* h-MgO(0001) surface (space group P63/mmc), film thickness 10.6 Å: GGA-PBEsol valence band maximum below the vacuum level 5.59 eV; vs experimental value: MgO (Fm-3m): ionisation energy = 9.1 eV (UPS)
* GaAlN2(11-20) surface (space group P3m1), film thickness 9.4 Å: HSE valence band maximum below the vacuum level 6.62 eV
* SnSi2Ge3(0 1 0) surface (space group Imm2), 18.0-Å-thick slab passivated with hydrogen: SCAN valence band maximum below the vacuum level 4.24 eV
* Bi4AsTe4I(0 1 0) surface (space group C2/m), film thickness 8.7 Å: LDA valence band maximum below the vacuum level 5.13 eV
* BiSbTe3 (space group P2/m), sheet, 2-layer-thick film: optB88-vdW valence band maximum below the vacuum level 5.04 eV
* In3P2As(11-20) surface (space group P3m1), film thickness 6.4 Å: GGA-PBE valence band maximum below the vacuum level 5.12 eV
* Ga2AlSb3(11-20) surface (space group P3m1), film thickness 4.3 Å: PBEsol+D3(BJ) valence band maximum below the vacuum level 4.79 eV
* zinc-blende GaP(1 1 0) surface, film thickness 9.6 Å: GGA-PBEsol valence band maximum below the vacuum level 5.31 eV; vs experimental value: ionisation energy = 6.01 eV ((110) face)
* Y2CSe, (11-20) film, ≈7-Å-thick layer, indices in the ordered crystal's lattice basis: GGA-PBEsol valence band maximum below the vacuum level 3.36 eV
* ZrHfSe4(1 0 0) surface (space group I-4m2), film thickness 7.9 Å: HSE valence band maximum below the vacuum level 5.87 eV
* wurtzite CdS(11-20) surface (space group P63mc), film thickness 6.2 Å: PBE+D3 valence band maximum below the vacuum level 6.00 eV; vs experimental value: CdS (P63mc): ionisation energy = 7.26 eV (photoemission)
* AlBN2(11-20) surface (space group P3m1), film thickness 10.0 Å: GGA-PBE valence band maximum below the vacuum level 5.02 eV
* LiI, (110) film, about 10 Å thick: GGA-PBEsol valence band maximum below the vacuum level 5.68 eV
* NaLaO2 (space group R-3m), (11-20) surface, 7.3 Å film: PBE+D3 valence band maximum below the vacuum level 3.44 eV
* NaYbS2 (space group R-3m), (11-20) surface, 7.8 Å film: GGA-PBE (remark: 4f levels left out) valence band maximum below the vacuum level 5.13 eV
* monoclinic InSe, sheet, 1 monolayer: PBE+D3(BJ) valence band maximum below the vacuum level 5.44 eV